[r2SCAN+rVV10] orthorhombic Au3 Si2 Sr1 [Cmcm]: mean atomic volume = 19.2 Å^3/atom
[r2SCAN+U+rVV10] monoclinic manganese metasilicate [C2/c]: mean atomic volume = 11.4 Å^3/atom; vs lab value: MnSiO3 (P-1): volume 11.60 Å³/atom (diffraction)
[DFT (r2SCAN)] monoclinic Ca1 Nb8 O32 Pr7 [C2]: mean atomic volume = 13.6 Å^3/atom
[r2SCANh] triclinic Bi6 La17 O36 Tm1 [P1]: mean atomic volume = 17.9 Å^3/atom
[DFT (r2SCAN)] orthorhombic Hf23 N12 Pt1 [Pmm2]: mean atomic volume = 15.3 Å^3/atom
[DFT (r2SCAN)] rhombohedral Al1 Ca1 Cu2 [R-3m]: mean atomic volume = 16.9 Å^3/atom
[r2SCAN+rVV10] Ag4HgGe2S7 [Cc]: mean atomic volume = 22.2 Å^3/atom; vs lab value: volume 22.32 Å³/atom (diffraction)
[DFT (r2SCAN)] tetragonal Ba3 Ge1 O5 [P4/ncc]: mean atomic volume = 17.5 Å^3/atom
[DFT (r2SCAN)] tetragonal Ag1 Lu2 Ni1 [P4/mmm]: mean atomic volume = 19.8 Å^3/atom
[DFT (r2SCAN)] cubic Ir1 Nb1 Ta2 [Fm-3m]: mean atomic volume = 16.7 Å^3/atom
[DFT (r2SCAN)] tetragonal Ce1 Hg1 O8 V2 [I-4m2]: mean atomic volume = 13.7 Å^3/atom
[hybrid DFT (HSE06)] BaZrO3 [I4/mcm]: mean atomic volume = 14.7 Å^3/atom; vs lab value: BaZrO3 (Pm-3m): volume 14.73 Å³/atom (diffraction)
[r2SCAN+U] tetragonal O4 Ra2 V1 [I4/mmm]: mean atomic volume = 16.3 Å^3/atom
[r2SCAN+rVV10] orthorhombic Si2 Ta1 Zr3 [Fmm2]: mean atomic volume = 18.2 Å^3/atom
[DFT (r2SCAN)] orthorhombic N1 Nb3 Zn1 [Cmcm]: mean atomic volume = 14.4 Å^3/atom
[DFT (r2SCAN)] trigonal Al4 Mn2 Ru3 [P-3m1]: mean atomic volume = 13.6 Å^3/atom